Computed values

crystal; space group; functional; result; lab value
HfTaC2; P-4m2, #115; PBEsol; "DOS near E_F (about ±0.4 eV) 0.334 states/eV per atom; G_H 69.30 GPa; modulus of elasticity (Hill average) 186.7 GPa; energy relative to the composition-weighted average of HfC and TaC in their F-43m forms -38.20 meV/atom"; HfTaC2 (alloy, Fm-3m): Young's modulus 549 GPa (95.7% dense)
antiperovskite Sc3AlC; Pm-3m; PBEsol; DOS near E_F (about ±0.4 eV) 0.449 states/eV per atom; -